First-principles data

DFT-PBEsol predicts that Be2ZnHgS4 (space group Pm) has a mean nearest-neighbour (NN) distance of zinc for a coordination number of 4 of 2.318 Å and a mean nearest-neighbour (NN) distance of mercury for a coordination number of 4 of 2.507 Å.
DFT-r2SCAN predicts that Nb3Cr (space group Fm-3m) has an a of 6.389 Å, a density ρ of 8.423 g cm⁻³, an average nearest-neighbor distance ⟨dNN⟩ of 2.766 Å and a shortest interatomic distance d_min of 2.766 Å.
optPBE-vdW predicts that Al substituting for Ga in Ti6Ga2C (space group No. 225) (1-in-8 replacement) has an average DOS within approximately ±0.4 eV of the Fermi level of 1.083 states/eV per atom, a total spin magnetic moment of the cell of 7.794 Bohr magnetons and a largest local magnetic moment (spin contribution) of 0.232 Bohr magnetons.
DFT-PBEsol gives a neutral Sc vacancy defect in Sc6AlN7 (space group No. 148) (28-atom simulation cell) a computed largest Eg near the Fermi energy of 0.683 eV and a computed energy of the lowest unoccupied state relative to the highest occupied state of 0.000 eV.
DFT-HSE06 predicts that N substituting for O (site 1 of 4) in MgZn3O4 (space group Pmc21) (6.25% N) (remark: doubtful) has a computed largest Eg near the Fermi energy of 1.822 eV. Experimentally, Mg0.25Zn0.75O (alloy, wurtzite, P63mc) has a band gap of 3.8 eV (film, 300 K, optical absorption).
DFT-r2SCAN predicts that the (10-10) surface plane of hexagonal CdSe (14.9 Å thick film) has a conduction band minimum below the vacuum level of 4.52 eV. In the lab, CdSe (wurtzite, P63mc) shows an electron affinity of 4.95 eV (300 K).
rev-vdW-DF2 predicts that the (1 0 0) surface plane of Ba2Y2Bi2S (space group No. 139) (12.9 Å thick film) has a computed energy gap of 0.00 eV.
DFT (LDA) gives a film, in (001) orientation, of BaMgS2 (roughly 9 angstroms thick, using the ordered phase's crystallographic axes) a computed energy gap of 2.02 eV.
DFT-PBEsol predicts that the (0 1 0) surface plane of CdSiN2 (space group No. 33) (13.3 Å thick film) has an ionization potential of 5.72 eV.
PET-OMat-S (machine-learned potential) predicts that Sc8TeSe3 (space group Amm2) has an enthalpy of formation of -0.89 eV per atom.
DFT-HSE06 predicts that AgBiW2O8 (space group C2/m) has a computed energy gap of 3.93 eV.
PBEsol+DMFT predicts that Ir2Ni4GaSi (space group No. 115) has a largest screened d-shell local moment in the paramagnetic phase of 0.274 Bohr magnetons and a maximum short-time (τ = 0) d-shell moment of 1.040 Bohr magnetons.